First-principles data

With HSE06, we obtain for rhombohedral ZnSnO3 (R-3c, No. 167) a theoretical band gap of 3.1 eV. Experiment gives ZnSnO3 (R-3) a band gap of 3.7 eV (powder, optical absorption).

Calculations on orthorhombic LiCeEuSe3 (Cmcm, No. 63) with HSE06 yield a theoretical band gap of 1.4 eV.

With HSE06, we obtain for triclinic Rb2MnGeI6 (P1, No. 1) a theoretical band gap of 3.1 eV.

Calculations on zircon-type LuVO4 (I41/amd) with HSE06 yield a theoretical band gap of 4.5 eV. Experiment gives LuVO4 (I41/amd) a band gap of 3.87 eV (luminescence excitation spectra).

Calculations on rhombohedral RbRa2Ni2F9 (R3m, No. 160) with HSE06 yield a theoretical band gap of 6.4 eV.

Calculations on orthorhombic BaVN2 (Cmce, No. 64) with HSE06 yield a theoretical band gap of 1.2 eV.

Calculations on BaGaON (Pca21) with HSE06 yield a theoretical band gap of 3.0 eV.

Calculations on tetragonal ZrCuGa5 (P4/mmm, No. 123) with r²SCAN yield a theoretical band gap of 0.0 eV.

With r²SCAN, we obtain for orthorhombic Ta2NbWCo2 (Fmm2, No. 42) a theoretical band gap of 0.0 eV.

With HSE06, we obtain for LiHoP4O12 (C2/c) (remark: 4f levels left out) a theoretical band gap of 8.1 eV.

With r²SCAN, we obtain for tetragonal Cr3FeNi12 (P4/mmm, No. 123) a theoretical band gap of 0.0 eV.

Calculations on monoclinic Pd4Pt2Sn (C2/m, No. 12) with HSE06 yield a theoretical band gap of 0.0 eV.

Calculations on monoclinic CsFe2SnCl8 (C2/m, No. 12) with HSE06 yield a theoretical band gap of 0.6 eV.

With r2SCAN+rVV10, we obtain for triclinic C10H13NO3 (P-1, No. 2) a theoretical band gap of 2.7 eV.

Calculations on Na2CaRuO4 (Imma) with HSE06 yield a theoretical band gap of 2.4 eV.

With HSE06, we obtain for CuSO4 (Pnma) a theoretical band gap of 3.8 eV.